First-principles data

Q: What does DFT-PBE give for Ge3SiO8 in C2 (-1.6% (010) biaxial strain)?
A: The V/N is 15.2 A^3/atom.

Q: What does DFT-PBEsol give for Ti2NbVO8 in Pmmm?
A: The heat of formation is -2.80 eV per atom.

Q: What does DFT-PBE give for In2AlGaMg2O8 in Pm (+3% strain along the [001] axis, no transverse cell relaxation)?
A: The effective mass of electrons is 0.26 m0.

Task: estimate the DFT-PBEsol result for GaVS4 in Cmmm (pressurized to 2.5 GPa).
Answer: cell parameter a 7.815 angstrom, b-axis lattice constant 8.150 angstrom, c lattice constant 3.385 angstrom, D_calc 3.834 g cm⁻³, average nearest-neighbor distance ⟨dNN⟩ 2.310 angstrom and longest Ga–neighbour distance in the first coordination sphere 2.503 angstrom

Task: estimate the DFT-PBEsol result for RbSbF6 in R-3 (in the RbAsF6 lattice).
Answer: frequency of the lowest Γ-point optical mode (negative values denote imaginary frequencies) 72.44 cm-1, average ε∞ 2.136, directionally averaged long-wavelength refractive index 1.462 and double refraction (ne − no) 0.016

Task: estimate the DFT-PBE result for α-Sn.
Answer: mean density of states in a window of roughly ±0.2 eV centred on EF 0.048 states/eV per atom

Task: estimate the DFT-PBEsol result for LuCrO3 in Pnma (pressurized to 6 GPa) (remark: not the ground state; doubtful).
Answer: shortest bond length from Lu to its first coordination sphere 2.149 angstrom

Task: estimate the rev-vdW-DF2 result for a sheet of SnGeSeTe (+3% uniaxial strain along a shortest lattice vector, other dimensions held).
Answer: strain energy 4.675 meV atom⁻¹ and in-plane uniaxial stress (+ tensile, − compressive) 2.116 N/m

Task: estimate the DFT-PBEsol result for BaMg3Al2Nb2O12 in I4mm (remark: doubtful).
Answer: reciprocal of the direction-averaged inverse hole effective mass 1.217 m0

When CuSbS2 (orthorhombic chalcostibite, Pnma) is measured, a = 6.021, b = 3.802, c = 14.501 Å (powder XRD, on the paper's own axes). When unstrained CuSbS2 (chalcostibite, Pnma) is measured, the density is 5.01 g/cm³ (calculated from X-ray cell).
Task: estimate the DFT-PBEsol result for CuSbS2 in Pnma (uniaxially strained by +1% along [001]).
Answer: cell parameter a 5.998 angstrom, b-axis lattice constant 3.751 angstrom, c lattice constant 14.28 angstrom, D_calc 5.157 g cm⁻³, average nearest-neighbor distance ⟨dNN⟩ 2.321 angstrom and shortest bond length from Cu to its first coordination sphere 2.259 angstrom

Task: estimate the DFT-PBE result for a 2D form of Ti2Te3S (+3% in-plane biaxial strain).
Answer: theoretical band gap Eg 0.00 eV

Q: What does DFT-PBEsol give for Sn3Si5 in Cmm2 (uniaxially strained by +2% along [100])?
A: The strain energy is 2.981 meV atom⁻¹ and the axial stress under uniaxial loading (tensile positive) is 1.983 GPa.